Calculated properties

Formula & Space group & Case & Theory & Remark & Result & experiment \\
\hline
Li$_{2}$Sr$_{6}$SbAsO$_{12}$ & R-3 & - & HSE06@PBE & - & computed smallest direct gap 5.212 eV & - \\
Pd$_{5}$AlI$_{2}$ & - & ultrathin sheet & PBE & - & density of states within about 0.2 eV of the Fermi energy 0.365 states/eV per atom & - \\
SnSi5C6 & P3m1 & +1.5% uniaxial strain along [11-20] & HSE06@PBE & - & computed bandgap 1.44 eV & - \\
Sr$_{2}$CaO$_{3}$ & P-3m1 & (0001) in-plane biaxial strain of +2.4% & PBEsol & without LO-TO splitting & ω$_{max}$(Γ) 445 cm-1 & - \\
Al$_{2}$PSb & R3m & - & GLLB-SC & doubtful & average electron effective mass 0.19 m₀ & - \\
HfCrCN & P3m1 & - & PBEsol & - & ΔE$_{f}$ -0.53 eV atom⁻¹ & - \\
Fe$_{2}$CoNi & P4/mmm & (001) in-plane biaxial strain of -0.75% & PET-OMat-S (machine-learned potential) & - & average volume per atom 11.4 Å^3/atom & - \\
GaB$_{3}$N$_{3}$P & Pmm2 & pressure: 4 GPa & rev-vdW-DF2 & - & hole effective mass m$_{h}$* harmonically averaged over directions 0.607 m₀ & - \\
wurtzite HgTe & P63mc & -0.75% biaxial strain in the (11-20) plane & Stillinger-Weber (force field) & - & average volume per atom 33.5 Å^3/atom & unstrained HgTe (F-43m): volume 33.85 Å³/atom (diffraction) \\
tetragonal LaC$_{2}$ & - & pressure: 8 GPa & PBEsol & - & density of states within about 0.2 eV of the Fermi energy 0.312 states/eV per atom; average band velocity magnitude at E$_{F}$ 7.880 10⁵ m/s; free-carrier plasma energy averaged over all directions 6.075 eV; free-carrier plasma energy in the ab plane 5.671 eV; Drude ħω_p (c-axis component) 6.811 eV; ⟨ρλ⟩ (orientational average) 11.78 10⁻¹⁶ Ω m² & - \\
HfTa$_{2}$Nb$_{2}$N$_{5}$ & I4mm & - & SevenNet-0 (machine-learned potential) & without LO-TO splitting & ω$_{max}$(Γ) 675 cm-1 & - \\
Ni6CSn2 & P-62m & - & LDA & - & ΔE$_{f}$ -0.02 eV atom⁻¹ & - \\
W$_{4}$S$_{5}$Te$_{3}$ & Pm & - & r2SCAN+rVV10 & doubtful: it includes the strain energy of another functional's geometry & ΔE$_{f}$ -0.56 eV atom⁻¹ & - \\
ZrVSiGe & Pm & - & revPBE & - & computed bandgap 0.00 eV & - \\
SbSI & Pnma & +2% biaxial strain in the (001) plane & PBE+D3(BJ) & - & computed bandgap 1.50 eV & unstrained SbSI (Pnma): band gap 1.88 eV \\
corundum-type Ga$_{2}$O$_{3}$ & - & -1% uniaxial strain parallel to [0001] & GLLB-SC & - & hole effective mass m$_{h}$* harmonically averaged over directions 1.563 m₀ & - \\